| formula | space group | case | measured | functional | remark | result |
|---|---|---|---|---|---|---|
| Ag3Cl2Br | Immm | (100) surface, 8.0 Å film | - | HSE06@PBE | - | computed lowest direct band-gap energy E_dir 2.563 eV |
| TaWGe2Si2 | - | (100)-oriented film, about 8 Å thick (on the ordered crystal's own axes) | - | PBE | - | work function Φ 4.32 eV |
| Si3CGe2 | I-4m2 | Sb substituting for Ge, 10% Sb | - | GFN1-xTB (tight binding) | - | density of states within about 0.4 eV of the Fermi energy 0.132 states/eV per atom |
| cristobalite silica | P4_12_12, no. 92 | Ga_Si center, 1 in 8 | - | LDA | doubtful | net spin magnetisation per cell 0.998 Bohr magnetons |
| ZrCuSiAs | P4/nmm, no. 129 | - | - | LDA | - | density of states within about 0.2 eV of the Fermi energy 0.185 states/eV per atom |
| Sn6As3I2Cl | C2/m, no. 12 | I_As^{0} center (site 2 of 2), 36-atom cell, from the pure elements | - | PBEsol | doubtful: it includes the strain energy of another functional's geometry | formation energy E_f -0.10 eV |
| Sb4Te5Se | P1 | neutral Te vacancy (site 1 of 5), 30-atom cell | - | PBEsol | - | average nearest-neighbor outward relaxation at the defect site -0.142 angstrom; maximum host-atom displacement 0.404 angstrom |
| beta-silicon nitride | - | - | formation enthalpy -828 kJ/mol (powder, 298.15 K, fluorine combustion calorimetry) | PET-MAD-S 1.6+D3(BJ) (machine-learned potential) | - | E_form -1.36 eV/atom |
| PbAs2O6 | P-31m, no. 162 | Ge_As center, 1 in 6 | - | r2SCAN | - | computed maximum gap around the Fermi energy 2.724 eV; computed energy of the lowest unoccupied state relative to the highest occupied state 0.000 eV |
| Ba2AlAs | Amm2, no. 38 | - | - | PBE | - | lattice parameter a 4.341 angstrom; b 5.097 angstrom; lattice parameter c 12.38 angstrom; mass density 4.564 g cm⁻³; average nearest-neighbor distance 3.082 angstrom; smallest interatomic separation 2.680 angstrom |
| hcp silver(0001) | - | 14.4 Å film | Ag (Fm-3m): mean surface energy 1.14 J/m² | SCC-DFTB (tight binding) | - | surface energy 1.07 J m-2 |
| titanium trichloride | - | Sn_Ti center in a sheet, 12.5% Sn | - | PBE | - | electron affinity 5.30 eV |
| GeSi2N4 | Pm, no. 6 | In_Si center (site 1 of 4), 1 in 8 | - | PBE | doubtful: it includes the strain energy of another functional's geometry | energy of substitution 6.03 eV |
| InScN2 | P3m1 | (11-20) surface, 7.1 Å film | - | PBE | - | electron affinity 3.24 eV |
| Cs2PtH3F3(110) | Fmm2, no. 42 | 6.2 Å film | - | r2SCAN | - | film thickness (nucleus to nucleus) 5.420 angstrom; smallest interatomic separation 1.537 angstrom |
| Hf2VC3 | C2/m, no. 12 | - | - | PBE | - | density of states within about 0.4 eV of the Fermi energy 0.378 states/eV per atom |
| L12 Fe3Ge(111) | - | 6.2 Å film | - | PBEsol | doubtful | density of states within about 0.2 eV of the Fermi energy 0.669 states/eV per atom; spin polarization ratio near the Fermi energy -18.84 % |
| AgCuSn(100) | I4/mmm, no. 139 | 8.2 Å film | - | LDA | - | work function Φ 4.49 eV |
| HfTa2C3 | P-3m1, no. 164 | Ta_Hf^{0} center, 24-atom cell | - | TPSS | - | density of states within about 0.4 eV of the Fermi energy 0.299 states/eV per atom |
| GeBiSbTe4 | R3m, no. 160 | free-standing 2D crystal, 2 layers | - | LDA | - | cleavage energy E_cl 0.38 J m-2 |
| Sn3N4 | P31c | - | - | r2SCAN | doubtful: it includes the strain energy of another functional's geometry | E_form 0.21 eV/atom |
| AuIn2(110) | Fm-3m, no. 225 | 11.6 Å film | - | r2SCAN | - | surface energy 0.67 J m-2 |
| GeSiO4(010) | Cmmm, no. 65 | 6.1 Å film | - | PBE | - | electron affinity 5.54 eV |
| ScInAlN3 | P3m1, no. 156 | H_i^{0} center, 24-atom cell | - | PBE | doubtful | net spin magnetisation per cell 0.112 Bohr magnetons; largest atomic spin magnetic moment 0.016 Bohr magnetons |
| PtPdTe4 | C2/m | (010) surface, 8.1 Å film | - | LDA | doubtful: it includes the strain energy of another functional's geometry | surface energy 0.98 J m-2 |
| beta-gallium(II) sulfide | P6_3/mmc, no. 194 | free-standing 2D crystal, 4 layers | - | SevenNet-l3i5+D3(BJ) (machine-learned potential) | - | cleavage energy E_cl 0.30 J m-2 |
| InAlN2(10-10) | R-3m, no. 166 | 5.4 Å film | Al0.5In0.5N (alloy, wurtzite, P63mc): optical gap 2.56 eV (film, sputtered on sapphire, degenerate n-type 10^20-10^21 cm-3, Burstein-Moss shifted) | HSE06 | doubtful: the step to a band edge, which was taken from another method's bands, may not hold here | computed E_g 0.00 eV |
| Mo3WTe8 | - | free-standing 2D crystal | - | revPBE | doubtful: it includes the strain energy of another functional's geometry | mixing enthalpy ΔH_mix with respect to MoTe2 and WTe2 in the same 2D structure -0.694 meV/atom |
| WCu5 | P6322 | - | - | EAM (force field) | - | average volume per atom 12.5 Å³/atom |
| Sr2F3Cl | R3m | (11-20) surface, 6.3 Å film | - | PBEsol+D3(BJ) | - | electron affinity 0.45 eV |
| YSc2In2N5(010) | Imm2, no. 44 | 6.9 Å film | - | PBEsol0 | - | computed E_g 2.45 eV |
| Sc6InAlN8 | Pmmm | neutral Sc vacancy (site 3 of 3), 32-atom cell | - | PBE | - | average nearest-neighbor outward relaxation at the defect site 0.141 angstrom; maximum host-atom displacement 0.160 angstrom |